Ba2SrMn2O8 (R-3m), -1.5% biaxial strain in the (0001) plane by HSE06 => maximum spin magnetic moment on a single atom 1.618 μ_B, strain-induced change in total energy 2.857 meV per atom, average in-plane stress (σxx + σyy)/2 (tensile > 0) -2.057 GPa
Fe2InB2 (Cmmm), on the lattice of Fe2AlB2 by HSE06 => calculated VBM–CBM gap 0.00 eV
BeCd3Te4 (Cm) by LDA => volume 29.6 A^3/atom
ordered Zr0.75Ti0.25O2 (P-43m) by r2SCAN => lowest optical phonon frequency at Γ (imaginary shown as negative) 140.5 1/cm, direction-averaged optical dielectric constant 5.326, direction-averaged n(0) 2.308, ne − no 0.000
ordered CuSn0.5Si0.5P2 (I-4) by r2SCAN => average DOS within approximately ±0.2 eV of the Fermi level 0.482 states/eV per atom
V5Zn (Cmmm) by PBEsol => bulk modulus 180 GPa
ordered Ga0.5Al0.5P0.5Sb0.5 (Pmm2), +3% isotropic strain within the (010) plane by HSE06 => calculated VBM–CBM gap 0.47 eV
Sc2AuIn (P4/mmm) by HSE06 => volume 21.0 A^3/atom
lonsdaleite-type tin, -0.5% isotropic strain within the (0001) plane by r2SCAN => a 4.607 Å, c-axis lattice parameter 7.642 Å, crystal density 5.614 g/cm³, mean nearest-neighbour distance 2.831 Å, shortest Sn–neighbor distance in the first coordination shell 2.831 Å, distance from Sn to its farthest first-shell neighbor 2.851 Å; vs observed: unstrained Sn (I41/amd): density 7.2984 g/cm³ (293 K)
ordered Cd0.6Hg0.4S0.4Te0.6 (Imm2) by Stillinger-Weber (force field) => lowest optical phonon frequency at Γ (imaginary shown as negative) 40.30 1/cm
SrAlSi (Cmcm) by PBEsol => volume 22.6 A^3/atom
wurtzite cadmium selenide, (10-10)-plane biaxial strain: +2%, cell clamped out of plane by TPSS => calculated VBM–CBM gap 0.65 eV; vs observed: unstrained CdSe (P63mc): band gap 1.7 eV (bulk)
BeMg3STe3 (R3m) by PET-OMat-S (machine-learned potential) => volume 28.3 A^3/atom
InAl5As6 (C222) by r2SCAN (remark: doubtful) => effective mass of electrons 0.33 m₀
MgPbF6 (R-3) by SevenNet-l3i5 (machine-learned potential) => volume 15.1 A^3/atom; vs observed: volume 13.88 Å³/atom (diffraction)
CdInGaSe2Te2 (C2) by PET-MAD-S 1.6 (machine-learned potential) (remark: without LO-TO splitting) => maximum zone-center phonon frequency (no LO-TO splitting) 234 1/cm